First-principles data

| Formula | Symmetry | Functional | ΔH_f [eV/atom] | measured |
|---|---|---|---|---|
| EuBiW2O9 | Pnma | DFT-PBEsol | -2.24 | - |
| Heusler Ni₂TiGa | - | B3LYP | -0.53 | formation enthalpy -170 kJ/mol (298 K, direct reaction calorimetry) |
| KIn(TeO₃)₂ | Pnma, #62 | LAK | -1.59 | - |
| WAl₄ | Cm, #8 | revPBE+D3 | -0.14 | - |
| zinc-blende indium phosphide | - | PBE+D3 | -0.20 | formation enthalpy -75 kJ/mol, or -0.39 eV/atom (298 K, thermochemical tables) |
| Ba₂GaSe₄ | P2₁/c, #14 | r2SCANh | -1.73 | - |
| hexagonal perovskite Ba₅Ta₄O₁₅ | - | BLYP | -3.15 | - |
| KAg₂PS₄ | I4̄2m, #121 | PBE+D3 | -0.51 | - |
| NbSbO₄ | Pna2₁, #33 | r2SCAN+D4 | -2.35 | - |
| sinoite (disilicon dinitride oxide) | - | hybrid DFT (HSE06) | -1.74 | formation enthalpy -888 kJ/mol (powder, 298.15 K, Knudsen-cell mass spectrometry) |
| distorted rutile molybdenum dioxide | - | MS2 | -1.97 | formation enthalpy -589 kJ/mol (monoclinic) |
| spinel CuRh₂S₄ | - | DFT-PBE | -0.46 | - |
| Cr3C2 | Pnma | DFT-PBEsol | -0.21 | formation enthalpy -88.8 kJ/mol (orthorhombic, 298 K) |
| ZrPd | Cmcm, #63 | PBE0 | -0.77 | ZrPd (Cm): formation enthalpy -122.6 kJ/mol (high-temperature mixing calorimetry at 1400 K) |
| Gd(NO₃)(OH)₂ | P2₁, #4 | DFT-PBE | -1.49 | - |
| half-Heusler yttrium platinum antimonide | - | HSEsol | -1.45 | - |
| β-brass (CuZn) | Pm-3m | r2SCAN0 | -0.14 | formation enthalpy -23.9 kJ/mol |
| ZnSO₄·7H₂O | P2₁2₁2₁, #19 | vdW-DF-cx | -1.13 | formation enthalpy -1.181 eV/atom (goslarite, 298 K) |
| galena (PbS) | Fm-3m | r2SCAN+D4 | -0.68 | formation enthalpy -100 kJ/mol (298 K) |
| C15 CaAl2 | Fd-3m | DFT-PBE | -0.33 | formation enthalpy -100 kJ/mol |
| layered perovskite distrontium ruthenate | I4/mmm, #139 | rev-vdW-DF2 | -2.30 | - |
| perovskite KMgF3 | Pm-3m | rVV10 | -3.48 | - |
| gamma′-trinickel aluminide | - | r2SCAN+D4 | -0.43 | formation enthalpy -160 kJ/mol (give or take 0.017, at room temperature, by solution calorimetry) |
| D03 Fe₃Ga | - | BEEF-vdW | -0.07 | - |